TiTa2NbO8 [Immm], +3% uniaxial strain along [100] by DFT (r2SCAN) → computed energy band gap 0.00 eV
GeC4Si3 [P3m1], at 10 GPa by GFN1-xTB (tight binding) → computed direct gap E_g,dir 2.360 eV
Hg2SSe [P3m1], +2.4% biaxial strain in the (0001) plane by DFT (PBEsol) → cell volume per atom 28.0 Å^3/atom
ScIn3N4 [Pm-3m], -4.5% biaxial strain in the (001) plane, other dimensions held by DFT (PBEsol) → E_strained − E_unstrained 81.03 meV atom⁻¹, half-trace of the in-plane stress tensor (compression negative) -26.54 GPa
CdZnSSe [R3m] by hybrid DFT (HSE06) → computed direct gap E_g,dir 1.716 eV [observed: Cd0.5Zn0.5S0.5Se0.5 (wurtzite, P63mc): band gap 2.45 eV (film, 300 K, optical transmission)]
Co2Cu [I4/mcm] by DFT (PBE) → total magnetic moment per atom 1.13 μ_B/atom
HfZrTi2O8 [P422], -4.5% uniaxial strain along [110], other dimensions held by DFT (PBEsol) → average electron effective mass 3.07 m_e
Ti3SnSe8, 2D form, +1% biaxial strain in its plane by HSEsol (remark: doubtful: the run may have ended in a false, metastable or unconverged electronic or spin state) → computed direct gap E_g,dir 0.201 eV
AuAg3In3Ga [Amm2], -2% biaxial strain in the (010) plane by PET-OMat-S (machine-learned potential) → E_strained − E_unstrained 4.162 meV atom⁻¹, half-trace of the in-plane stress tensor (compression negative) -1.586 GPa
ZrTi3Nb2N6 [P4/mmm] by PET-OMat-S (machine-learned potential) → lowest zone-centre optic mode frequency (negative when imaginary) -57.00 cm⁻¹
Al12As9SbP2 [Pm], -1.2% biaxial strain in the (010) plane by DFT (PBE) → maximum distance from P to its first-shell neighbors 2.417 Å, ε_zz (z normal to the (010) plane) 0.741 %
CaF2-type CoSi2 by revPBE → cell volume per atom 13.0 Å^3/atom [observed: volume 12.87 Å³/atom (diffraction)]
Ni2CN [P4/mmm] by DFT-LDA → E_f 0.69 eV per atom
W2Se3S [Cm], -1.5% biaxial strain in the (100) plane by PBE+D3(BJ) → lattice parameter along the a axis 12.88 Å, lattice constant b 3.204 Å, cell parameter along the c axis 5.545 Å, calculated density 9.336 g/cm^3, average distance from each atom to its closest neighbor 2.462 Å, shortest Se–neighbor distance in the first coordination shell 2.521 Å
ZnGeAs2 [R3m] by AM05 (remark: doubtful: it includes the strain energy of another functional's geometry) → E − E(I-42d) 59.07 meV atom⁻¹
Zr2Se3S [Cm], +1% biaxial strain in the (100) plane by HSE06@PBE (remark: doubtful: the step to a band edge, which was taken from another method's bands, may not hold here) → computed energy band gap 1.00 eV